First-principles data

Crystal	Symmetry	Case	expt.	Theory	Result
rhombohedral Sb<sub>2</sub>Se<sub>3</sub>	#166	-	Sb2Se3 (R-3m): a = 4.02 Å (film, 15 nm, RHEED); Sb2Se3 (orthorhombic, Pnma): density = 5.81 g/cm³ (298 K)	PBE+D3(BJ)	calculated density 6.085 g/cm³; average nearest-neighbor distance ⟨d<sub>NN</sub>⟩ 2.836 angstrom; lattice constant a 4.024 angstrom; c 28.05 angstrom; average distance from the Se site to its first coordination shell 2.889 angstrom
NbReS2Se2	P3m1	-	-	PBE+D3(BJ)	calculated density 7.315 g/cm³; average nearest-neighbor distance ⟨d<sub>NN</sub>⟩ 2.467 angstrom; lattice constant a 3.320 angstrom; c 11.92 angstrom; mean Nb-site bond distance (CN = 6) 2.519 angstrom
SrTi<sub>2</sub>HfO<sub>6</sub>	#155	-	-	DFT-PBEsol	calculated density 6.647 g/cm³; average nearest-neighbor distance ⟨d<sub>NN</sub>⟩ 2.010 angstrom; lattice constant a 5.547 angstrom; c 12.88 angstrom; mean Ti-site bond distance (CN = 6) 2.016 angstrom
W<sub>2</sub>TiVS<sub>8</sub>	#25	-	-	PBE+D3(BJ)	calculated density 5.763 g/cm³; average nearest-neighbor distance ⟨d<sub>NN</sub>⟩ 2.380 angstrom; lattice constant a 3.171 angstrom; lattice parameter b 11.86 angstrom; c 5.540 angstrom; mean Ti-site bond distance (CN = 6) 2.412 angstrom
CsCl	#194	-	CsCl (CsCl type, Pm-3m): density = 3.99 g/cm³ (293 K, X-ray density)	DFT-PBEsol	calculated density 2.777 g/cm³; average nearest-neighbor distance ⟨d<sub>NN</sub>⟩ 3.366 angstrom; lattice constant a 5.830 angstrom; c 6.839 angstrom; minimum Cs–neighbor distance d<sub>min</sub> 3.366 angstrom
Ca2BiTaO6	Pmm2	-	-	DFT-PBE	calculated density 5.491 g/cm³; average nearest-neighbor distance ⟨d<sub>NN</sub>⟩ 2.063 angstrom; lattice constant a 3.922 angstrom; lattice parameter b 7.905 angstrom; c 5.522 angstrom; mean Ca-site bond distance (CN = 8) 2.746 angstrom
L11 NiCu	-	-	-	DFT-PBE	calculated density 8.961 g/cm³; average nearest-neighbor distance ⟨d<sub>NN</sub>⟩ 2.514 angstrom; lattice constant a 2.514 angstrom; c 12.42 angstrom; mean Cu-site bond distance (CN = 12) 2.521 angstrom
Ag2PtNi	P3m1	-	-	DFT-PBE	calculated density 12.51 g/cm³; average nearest-neighbor distance ⟨d<sub>NN</sub>⟩ 2.682 angstrom; lattice constant a 2.801 angstrom; c 9.168 angstrom; mean Ag-site bond distance (CN = 12) 2.851 angstrom
Hf<sub>2</sub>CP	#166	-	-	DFT (LDA)	calculated density 11.48 g/cm³; average nearest-neighbor distance ⟨d<sub>NN</sub>⟩ 2.377 angstrom; lattice constant a 3.383 angstrom; c 17.51 angstrom; mean P-site bond distance (CN = 6) 2.580 angstrom
TiMoRu<sub>3</sub>Co<sub>3</sub>	#6	-	-	DFT-PBE	calculated density 10.01 g/cm³; average nearest-neighbor distance ⟨d<sub>NN</sub>⟩ 2.577 angstrom; lattice constant a 5.285 angstrom; lattice parameter b 4.238 angstrom; c 5.303 angstrom; angle between the a and c axes of the conventional cell 119.4 deg
cubic SrZrO<sub>3</sub>	#221	-	density = 5.48 g/cm³ (cubic, theoretical density), a = 4.154 Å (cubic perovskite, high-temperature phase, stable above 1360 K)	DFT-PBE	calculated density 5.187 g/cm³; average nearest-neighbor distance ⟨d<sub>NN</sub>⟩ 2.259 angstrom; lattice constant a 4.172 angstrom; mean Zr-site bond distance (CN = 6) 2.086 angstrom
ordered Cd<sub>0.8</sub>Mg<sub>0.2</sub>Te	#160	-	-	DFT-PBEsol	calculated density 5.422 g/cm³; average nearest-neighbor distance ⟨d<sub>NN</sub>⟩ 2.804 angstrom; lattice constant a 4.587 angstrom; c 56.07 angstrom; mean Mg-site bond distance (CN = 4) 2.790 angstrom
rock-salt ZrN	-	[001] axis strained uniaxially by -0.75%	unstrained ZrN (B1, Fm-3m): density = 7.3 g/cm³ (X-ray)	DFT-PBEsol	calculated density 7.434 g/cm³; average nearest-neighbor distance ⟨d<sub>NN</sub>⟩ 2.260 angstrom; minimum first-shell coordination distance d<sub>min</sub> of N 2.260 angstrom; d<sub>max</sub> from N to its first coordination shell 2.280 angstrom; average strain perpendicular to the loading direction 0.132 %
orthorhombic AgFeH4	Cmmm	-	-	rev-vdW-DF2	calculated density 5.574 g/cm³; average nearest-neighbor distance ⟨d<sub>NN</sub>⟩ 1.708 angstrom; lattice constant a 6.007 angstrom; lattice parameter b 6.326 angstrom; c 2.630 angstrom; mean Ag-site bond distance (CN = 4) 1.882 angstrom
YAg<sub>2</sub>	#139	-	a = 3.701, c = 9.201 Å (MoSi2 type)	DFT-PBE	calculated density 7.766 g/cm³; average nearest-neighbor distance ⟨d<sub>NN</sub>⟩ 3.046 angstrom; lattice constant a 3.750 angstrom; c 9.262 angstrom; mean Y-site bond distance (CN = 10) 3.078 angstrom
Sn5Pb7Si4	P3m1	-	-	DFT-PBEsol	calculated density 6.771 g/cm³; average nearest-neighbor distance ⟨d<sub>NN</sub>⟩ 2.728 angstrom; lattice constant a 4.480 angstrom; c 30.43 angstrom; mean Pb-site bond distance (CN = 4) 2.859 angstrom
InGa3N2Sb2	R3m	-	-	DFT-PBE	calculated density 5.789 g/cm³; average nearest-neighbor distance ⟨d<sub>NN</sub>⟩ 2.279 angstrom; lattice constant a 3.859 angstrom; c 39.73 angstrom; mean N-site bond distance (CN = 4) 2.235 angstrom
KBiTi<sub>2</sub>O<sub>6</sub>	#38	-	K0.5Bi0.5TiO3 (alloy, tetragonal, P4mm): density = 5.77 g/cm³ (ceramic, 298 K, X-ray density, powder XRD Rietveld)	DFT-PBE	calculated density 5.712 g/cm³; average nearest-neighbor distance ⟨d<sub>NN</sub>⟩ 2.003 angstrom; lattice constant a 7.819 angstrom; lattice parameter b 5.619 angstrom; c 5.820 angstrom; mean Bi-site bond distance (CN = 12) 2.786 angstrom
Sr<sub>2</sub>ZrSnO<sub>6</sub>	#87	-	-	DFT-PBEsol	calculated density 5.914 g/cm³; average nearest-neighbor distance ⟨d<sub>NN</sub>⟩ 2.169 angstrom; lattice constant a 5.720 angstrom; c 8.258 angstrom; minimum Sn–neighbor distance d<sub>min</sub> 2.058 angstrom
Ge	Ia-3	-	density = 5846 kg/m³ (δ, cubic, metastable, decompressed from high pressure), a = 6.932 Å (BC8, 298 K, metastable, recovered from high pressure, powder X-ray diffraction)	DFT-PBE	calculated density 5.480 g/cm³; average nearest-neighbor distance ⟨d<sub>NN</sub>⟩ 2.480 angstrom; lattice constant a 7.061 angstrom; mean Ge-site bond distance (CN = 4) 2.526 angstrom
SbSCl	#62	-	-	r2SCAN+D3(BJ)	calculated density 4.163 g/cm³; average nearest-neighbor distance ⟨d<sub>NN</sub>⟩ 2.592 angstrom; lattice constant a 7.948 angstrom; lattice parameter b 3.871 angstrom; c 9.815 angstrom; mean Cl-site bond distance (CN = 2) 2.791 angstrom
K<sub>4</sub>TiSe<sub>4</sub>	#215	-	-	DFT-PBEsol	calculated density 3.006 g/cm³; average nearest-neighbor distance ⟨d<sub>NN</sub>⟩ 2.782 angstrom; lattice constant a 6.599 angstrom; mean K-site bond distance (CN = 10) 3.551 angstrom
Al3P2As	P3m1	-	-	DFT-PBE	calculated density 2.776 g/cm³; average nearest-neighbor distance ⟨d<sub>NN</sub>⟩ 2.398 angstrom; lattice constant a 3.945 angstrom; c 9.666 angstrom; mean Al-site bond distance (CN = 4) 2.417 angstrom
ordered Ba<sub>0.5</sub>Sr<sub>0.5</sub>TiO<sub>3</sub>	#38	-	-	DFT-PBEsol	calculated density 5.651 g/cm³; average nearest-neighbor distance ⟨d<sub>NN</sub>⟩ 2.068 angstrom; lattice constant a 7.848 angstrom; lattice parameter b 5.581 angstrom; c 5.591 angstrom; mean Ti-site bond distance (CN = 6) 1.973 angstrom